First-principles data

- Al3AsSb2 (space group Cm, No. 8), neutral vacant Sb site, 30 atoms per supercell: PBE computed maximum gap around the Fermi energy 0.419 eV, computed HOMO-LUMO energy gap ΔE_HL 0.000 eV
- Al4N3P (space group P-43m, No. 215): HSE06 computed maximum gap around the Fermi energy 0.613 eV, computed HOMO-LUMO energy gap ΔE_HL 0.613 eV
- LiAsSe2 (space group C2/m), neutral Li vacancy, 32-atom cell: PBEsol computed maximum gap around the Fermi energy 0.212 eV, computed HOMO-LUMO energy gap ΔE_HL 0.000 eV [experimental value: undoped LiAsSe2 (Cc): band gap 1.11 eV (powder)]
- GaIn3Te2Se2 (space group P3m1, No. 156), Al dopant on an In site (next to 1 In and 3 Se), 1-in-12 replacement: PBE+D3(BJ) computed maximum gap around the Fermi energy 0.245 eV, computed HOMO-LUMO energy gap ΔE_HL 0.245 eV
- copper zinc tin sulfide Cu2ZnSnS4 (space group I-4, No. 82), Cl dopant on a S site, 12.5% Cl-doped: PBEsol+U computed maximum gap around the Fermi energy 0.205 eV, computed HOMO-LUMO energy gap ΔE_HL 0.000 eV
- LiMn2InTe4 (space group I-42m): BLYP computed maximum gap around the Fermi energy 1.106 eV, computed HOMO-LUMO energy gap ΔE_HL 1.106 eV
- CdHgSe2 (space group P3m1), neutral Se vacancy (next to 3 Cd and 1 Hg), 36-atom cell: PBE computed maximum gap around the Fermi energy 0.206 eV, computed HOMO-LUMO energy gap ΔE_HL 0.206 eV
- Ga4In4SSe7 (space group P3m1, No. 156): HSE06 computed maximum gap around the Fermi energy 1.209 eV, computed HOMO-LUMO energy gap ΔE_HL 1.209 eV